Computed values

1. tetragonal KCrF₃ (No. 140): PBEsol+U maximum atom-resolved spin moment 3.916 Bohr magnetons; vs observed: KCrF3 (C2/m): ordered moment 3.34 μB (for Cr, at 10 K, by neutron diffraction, on a polycrystal)
2. orthorhombic BaCaRu₂O₆ (No. 44): HSE06 maximum atom-resolved spin moment 1.087 Bohr magnetons
3. orthorhombic TaVO₄ (No. 65): PBEsol (remark: not the ground state) maximum atom-resolved spin moment 1.311 Bohr magnetons
4. monoclinic VNbAs₂Cl₂ (No. 10), ε_biax = +3% in the (010) plane: HSEsol maximum atom-resolved spin moment 2.320 Bohr magnetons
5. rhombohedral VAl₃O₆ (No. 146): LDA maximum atom-resolved spin moment 1.766 Bohr magnetons
6. orthorhombic MgNiF₄ (No. 65): r²SCAN maximum atom-resolved spin moment 1.776 Bohr magnetons
7. monoclinic Y₂CrNiO₆ (No. 14): PBE+U maximum atom-resolved spin moment 2.600 Bohr magnetons
8. rhombohedral Rb₂Mn₃ZrF₁₂ (No. 166): r²SCAN maximum atom-resolved spin moment 4.610 Bohr magnetons
9. CuMnSeTe (Fmm2): rev-vdW-DF2 (remark: not the ground state) maximum atom-resolved spin moment 3.310 Bohr magnetons
10. cubic FePb₂TaO₆ (No. 225): PBE (remark: not the ground state) maximum atom-resolved spin moment 4.017 Bohr magnetons; vs observed: FePb2TaO6 (alloy, R3m): ordered moment 3.08 μB (for Fe, 10 K, neutron powder diffraction)
11. monoclinic CdMnTe₂ (No. 8), shear strain of +1.5% between the [100] and [010] directions: vdW-DF2 maximum atom-resolved spin moment 4.428 Bohr magnetons, strain energy 0.314 meV atom⁻¹, shear component of the stress tensor 0.177 GPa
12. L10 MnPd, shear strain of +5.4% between the [100] and [001] directions: LAK maximum atom-resolved spin moment 4.114 Bohr magnetons; vs observed: unstrained MnPd (CuAuI type, P4/mmm): ordered moment 4.4 μB (for Mn, 298 K, neutron diffraction)
13. tetragonal BaMnPAs (No. 139): PBE maximum atom-resolved spin moment 3.095 Bohr magnetons
14. RbNiBiF6 (Imma): r²SCAN maximum atom-resolved spin moment 1.750 Bohr magnetons
15. MnP-type FeAs (Pnma), +2.4% biaxial strain in the (010) plane, other dimensions held: PBE maximum atom-resolved spin moment 1.376 Bohr magnetons, average of the two in-plane principal stresses (tension taken as positive) 7.094 GPa; vs observed: unstrained FeAs (MnP type, Pnma): ordered moment 0.51 μB (for Fe, double helix)
16. tetragonal CsRbMnCl₄ (No. 107), opposite spins on successive (110) layers: PBE maximum atom-resolved spin moment 4.390 Bohr magnetons, E − EFM (FM-initialized reference) -67.46 meV per Mn atom
17. orthorhombic Gd₃Mn₂Ge₃ (No. 63): PBE+U maximum atom-resolved spin moment 7.040 Bohr magnetons
18. hexagonal La₄NiOS₆ (No. 186): PBE maximum atom-resolved spin moment 1.246 Bohr magnetons
19. α-FeF₃, +3% (0001) biaxial strain, out-of-plane dimension fixed: PBE+U maximum atom-resolved spin moment 4.463 Bohr magnetons; vs observed: unstrained FeF3 (rhombohedral, R-3c): ordered moment 4.45 μB (for Fe, neutron diffraction)
20. Sr4Ti2MnO10 (I4/mmm): r²SCAN maximum atom-resolved spin moment 2.820 Bohr magnetons
21. orthorhombic VFeZn₁₂ (No. 65): PBE maximum atom-resolved spin moment 2.010 Bohr magnetons
22. tetragonal EuPbTi₂O₆ (No. 121), same cell size and shape as BaEuTi₂O₆: HSE06 maximum atom-resolved spin moment 6.710 Bohr magnetons
23. orthorhombic TiRuO₄ (No. 31): PBE maximum atom-resolved spin moment 0.131 Bohr magnetons
24. rhombohedral Na₃GdBr₆ (No. 146), uniaxially strained by +1.5% along [0001]: PBE maximum atom-resolved spin moment 6.765 Bohr magnetons, strain energy 0.359 meV atom⁻¹, σ_uniaxial (tensile > 0) 0.260 GPa